Computed values

crystal  symmetry  case  functional  mean atomic volume [Å³/atom]  lab value
TiNbTa$_{2}$Si$_{8}$  C222, #21  periodic 1/1 multilayer  DFT-r2SCAN  14.4  -
PdNiSiGe  P2$_{1}$, #4  periodic 2/2 multilayer  MACE-MPA-0 (machine-learned potential)  14.3  -
In$_{2}$IBr  C2/m, #12  periodic 2/2 multilayer  DFT-r2SCAN  35.4  -
KCuMnS2  I-4m2  -  DFT-PBEsol  19.8  -
Fe$_{4}$MnPtPd$_{2}$  Pmmm, #47  periodic 2/2 multilayer  DFT-PBEsol  12.8  -
La$_{2}$MnCoSiGe  Pm, #6  periodic 2/2 multilayer  SevenNet-l3i5 (machine-learned potential)  20.7  -
Mg$_{2}$Pt$_{2}$TlHgSi$_{2}$  P3m1, #156  periodic 2/2 multilayer  DFT-PBE  20.8  -
Hf$_{2}$TiCrN$_{4}$  P$\bar{3}$m1, #164  periodic 2/2 multilayer  DFT-PBE  10.9  -
ZrNbCN  P4mm  2 + 2 superlattice  PET-OMAD-S (machine-learned potential)  11.5  -
CoPd  R$\bar{3}$m, #166  periodic 1/1 multilayer  PET-OMat-S (machine-learned potential)  13.4  -
SnMgSiGeN$_{4}$  Cm, #8  periodic 1/1 multilayer  DFT-PBEsol  12.6  -
cassiterite (SnO$_{2}$)  -  -  DFT-PBEsol  12.1  volume = 11.97 Å³/atom (diffraction)
cubic CsPbF$_{3}$  -  -  PET-MAD-S 1.6 (machine-learned potential)  22.5  volume = 22.12 Å³/atom (diffraction)
Sc$_{2}$GaN$_{3}$  Immm, #71  -  PET-MAD-S 1.6+D3(BJ) (machine-learned potential)  10.6  -
cubic Laves phase HfZn$_{2}$  -  -  DFT-PBEsol  15.8  volume = 16.34 Å³/atom (diffraction)
ZnCdSeTe  P3m1  1 + 1 superlattice  DFT-PBEsol  27.9  -